First-principles data

Within MACE-MPA-0 (machine-learned potential), CrTiSiN in R3m is found to have a bulk elastic modulus of 142 GPa. Within PET-OMat-S (machine-learned potential), Fe5Ni3Pt2 in P4/mmm is found to have an elastic stiffness c44 of 124.1 GPa, a ν_VRH of 0.270, a polycrystalline longitudinal sound velocity of 5.193 km/s, a polycrystalline transverse sound velocity of 2.916 km/s and a Debye temperature from elastic wave velocities of 419.3 K. BiFe2O6Ti in R3 was studied in CHGNet 0.3.0 (machine-learned potential), where its mean atomic volume equals 12 Å³/atom. Within rVV10, AsI2PbSc in P-6m2 is found to have an electron band mass of 0.97 m₀. A freestanding sheet of CuO2Sn (uniaxially strained in-plane by +0.8%, normal to a shortest lattice vector) was studied in PBEsol (remark: doubtful), where its work function equals 5.3 eV. Within PBE+D3(BJ), AlAsBN in P-6m2 is found to have a minimum optical phonon frequency ω_min at the Γ point (imaginary modes negative) of -131.4 cm-1. AlGa2Sb3 in P3m1 was studied in PBEsol, where its theoretical energy gap equals 0.2 eV. beta-cristobalite silica in Fd-3m (uniaxially strained by +1.2% along [111]) was studied in non-SCC DFTB (tight binding), where its mean atomic volume equals 16 Å³/atom. In experiments on unstrained SiO2 (Fd-3m), the volume is 15.04 Å³/atom (diffraction). ordered Sc0.5Ga0.5N in P3m1 was studied in PBEsol, where its mass per unit volume equals 4.633 g/cm³, its mean nearest-neighbour (NN) spacing equals 1.984 Å, its a equals 3.359 Å, its c-axis length equals 5.235 Å and its average nearest-neighbor distance at the 4-coordinate Ga site equals 1.996 Å. Cd2O6SnTi in R3 (+1.6% biaxial strain in (0001), no Poisson relaxation) was studied in r2SCAN, where its half-trace of the in-plane stress tensor (compression negative) equals 6.536 GPa. Within PW91, ordered In0.5Ga0.5N in P3m1 is found to have a formation energy per atom of -0.1 eV/atom. Within PET-MAD-S 1.6 (machine-learned potential), h-ScN in P63/mmc (-3% uniaxial strain along [0001], other dimensions held) is found to have a strain energy of 15.50 meV atom⁻¹ and an applied uniaxial stress (σ > 0 for tension) of -13.19 GPa.